When InPt$_4$Sm (F$\bar{4}$3m) is calculated with r²SCAN (remark: 4f levels left out), the calculated band-gap energy (incl. SOC) is 0.00 eV.

We ran r²SCAN on InPtRhLa (P$\bar{3}$m1) and found that its calculated band-gap energy (incl. SOC) is 0.00 eV.

We ran HSE06 on Y4SiTe2S (P2/m) and found that its calculated band-gap energy (incl. SOC) is 0.00 eV.

We ran r²SCAN on TiPt (Pnma) and found that its calculated band-gap energy (incl. SOC) is 0.00 eV.

We ran HSE06 on Y$_3$LaSb$_4$ (Cmmm) and found that its calculated band-gap energy (incl. SOC) is 0.00 eV.

When Ta8NbW2 (C2/m) is calculated with r²SCAN, the calculated band-gap energy (incl. SOC) is 0.00 eV.

We ran r²SCAN on PtRh$_2$Nb$_3$ (P4/mmm) and found that its calculated band-gap energy (incl. SOC) is 0.00 eV.

We ran HSE06 on Sn$_2$SrSb$_2$ (R$\bar{3}$m) and found that its calculated band-gap energy (incl. SOC) is 0.00 eV.

We ran HSE06 on Sr4Th3ZrN8 (R-3m) and found that its calculated band-gap energy (incl. SOC) is 1.11 eV.

When Sn5GeTe7 (C2/m) is calculated with HSE06, the calculated band-gap energy (incl. SOC) is 0.00 eV.

We ran HSE06 on Sn$_3$TiCa$_4$Si$_4$O$_{20}$ (P$\bar{1}$) and found that its calculated band-gap energy (incl. SOC) is 5.15 eV.

We ran r²SCAN on Sn$_3$PdRu$_2$Sc$_3$ (P$\bar{6}$2m) and found that its calculated band-gap energy (incl. SOC) is 0.00 eV.

We ran r²SCAN on OsNb$_2$B$_2$ (P4/mnc) and found that its calculated band-gap energy (incl. SOC) is 0.00 eV.

We ran r²SCAN on Pt$_3$FeLa$_2$As$_4$ (P$\bar{4}$m2) and found that its calculated band-gap energy (incl. SOC) is 0.00 eV.

When TaP (P-6m2) is calculated with r²SCAN, the calculated band-gap energy (incl. SOC) is 0.00 eV. As measured, TaP (I41md) has a band gap of 0 eV (metallic, no gap).

When BaAt$_3$ (P2$_1$/m) is calculated with HSE06, the calculated band-gap energy (incl. SOC) is 0.00 eV.